Computed values

hexagonal Zr₁₀Al₃Sb₃ (P6̄2m)
functional: vdW-DF
density of states within about 0.4 eV of the Fermi level: 0.662 states/eV per atom

ZnGa2S4 (I-42m), (101) surface, 14.0 Å film
functional: HSE06@PBE
ionization potential: 7.08 eV

(101̄0) trigonal ZrTi₂N₃ surface (P3̄m1), 8.0-Å-thick slab
functional: WC
calculated band gap: 0.00 eV

InAlP2 (P-4m2), neutral In-on-Al antisite, 32-atom cell
functional: HSE06@PBE
calculated widest gap near the Fermi level: 2.263 eV
calculated gap between filled and empty levels: 2.263 eV
experiment: In0.5Al0.5P (zincblende random alloy, F-43m): smallest direct gap 2.6 eV (film, low-temperature optical absorption)

(112̄0) rhombohedral AgBiPI surface (R3m), 8.1-Å-thick slab
functional: DFT (PBEsol)
mean distance to the nearest neighbour: 2.540 Å
distance between the film's outermost nuclei: 7.256 Å
shortest distance between two atoms: 2.389 Å

monoclinic Mo₃ReS₈ (Pm), nanosheet, 1-layer-thick film
functional: PBE+D3(BJ)
density of states within about 0.2 eV of the Fermi level: 0.435 states/eV per atom

monoclinic MoTe₂ (P2₁/m)
functional: PBE+D3(BJ)
lattice constant a: 6.337 Å
lattice constant b: 3.469 Å
lattice constant c: 13.27 Å
density: 8.019 g/cm³
mean distance to the nearest neighbour: 2.729 Å
β of the conventional cell: 94.06 °
experiment: a = 6.335, b = 3.471, c = 13.853 Å (monoclinic 1T', powder, 300 K, X-ray pair distribution function refinement, on the paper's own axes), density 7.67 g/cm³ (β, monoclinic)

cubic ZrOS (P2₁3), chlorine on the oxygen site (Cl(O)), site fraction 1/8
functional: DFT (PBE)
remark: doubtful: it includes the strain energy of another functional's geometry
substitution energy: 4.74 eV

(0001) hexagonal Mo₃InSe₃ surface (P6₃/m), 11.1-Å-thick slab
functional: DFT-LDA
surface energy: 1.14 J/m²

(100) monoclinic Pt₅PdSi₃ surface (C2), 6.1-Å-thick slab
functional: DFT (r2SCAN)
work function: 5.17 eV

Fe3CoPdNi (Amm2), (010) surface, 7.3 Å film
functional: AM05
remark: doubtful: it includes the strain energy of another functional's geometry
surface energy: 2.74 J/m²

(110) Nowotny–Juza LiZnN surface, 8.6-Å-thick slab
functional: DFT (PBEsol)
ionization potential: 3.86 eV

trigonal TaMoSe₂Te₂ (P3m1), iodine on the tellurium site (I(Te)) (next to 3 Ta), site fraction 1/8
functional: r²SCAN+D3(BJ)
substitution energy: -0.57 eV

theta-Al₂O₃
functional: HSE06@PBE
calculated widest gap near the Fermi level: 6.492 eV
calculated gap between filled and empty levels: 6.492 eV
experiment: band gap 7.4 eV (θ)

RbBSe3 (P21/c), (010) surface, 6.1 Å film
functional: MS2
calculated band gap: 2.38 eV

BiSbTe3, sheet
functional: r²SCAN+D3(BJ)
electron affinity: 4.39 eV